r2SCAN meta-GGA predicts that α-Ta2C has a bulk modulus K of 273 GPa. PET-OMat-S (machine-learned potential) predicts that NbW5Mo6 (Immm) has a bulk modulus K of 264 GPa. GGA-PBEsol predicts that Y2ScInN (P4/mmm) has a bulk modulus K of 100 GPa. r2SCAN meta-GGA gives Li2SrSe2 (P-3m1, #164) a bulk modulus K of 39 GPa. rev-vdW-DF2 gives CdTe (Pnma) (on the lattice of HgTe) a bulk modulus K of 21 GPa. When CdTe (zincblende, F-43m) is measured, the bulk modulus is 42 GPa (powder, high-pressure XRD). PET-OMat-S (machine-learned potential) predicts that KCuH3 (P63/mmc) has a bulk modulus K of 29 GPa. r2SCAN meta-GGA gives MgScSn6 (P4/mmm) a bulk modulus K of 59 GPa. PET-MAD-S 1.6 (machine-learned potential) predicts that Hg2Mg3SSe4 (R3m, #160) has a bulk modulus K of 48 GPa. GGA-PBEsol predicts that RaAs2O6 (P-31m, #162) has a bulk modulus K of 113 GPa. SevenNet-0 (machine-learned potential) predicts that YSn2 (P6/mmm, #191) (remark: doubtful: it relaxed to a cell whose proportions differ from the given one's by over 8%) has a bulk modulus K of 49 GPa. r2SCAN meta-GGA predicts that La2Ir3PdSi4 (P-4m2, #115) has a bulk modulus K of 163 GPa. MACE-MPA-0 (machine-learned potential) gives Pb4Sn4SeTe7 (R3m, #160) a bulk modulus K of 38 GPa. PET-MAD-S 1.6 (machine-learned potential) gives In2Ga2Al2SbN5 (C2, #5) a bulk modulus K of 131 GPa. EAM (force field) predicts that PtCo2Ni9 (P4/mmm, #123) (external pressure of 4 GPa) has a bulk modulus K of 207 GPa. PET-MAD-S 1.6 (machine-learned potential) predicts that In4SeS4 (C2/m) has a bulk modulus K of 52 GPa. r2SCAN meta-GGA predicts that InZrN2 (P4/mmm, #123) (with the lattice vectors of YZrN2) has a bulk modulus K of 166 GPa.